Calculated properties

## ordered Zn₀.₂₅Hg₀.₇₅Se [#215]
Stillinger-Weber (force field) results
longitudinal speed of sound in a polycrystal: 3.309 km/s
transverse speed of sound in a polycrystal: 1.662 km/s
elastic Debye temperature: 185.6 K

## rock-salt NbN
DFT (PBE) results
longitudinal speed of sound in a polycrystal: 7.678 km/s
transverse speed of sound in a polycrystal: 3.999 km/s
elastic Debye temperature: 602.7 K
observed: Debye temperature = 363 K (calorimetric, heat capacity); NbN (hexagonal epsilon-NbN, P63/mmc): longitudinal speed of sound = 8.77 km/s (ceramic, 300 K, ultrasonic interferometry), transverse speed of sound = 4.91 km/s (ceramic, 300 K, ultrasonic interferometry)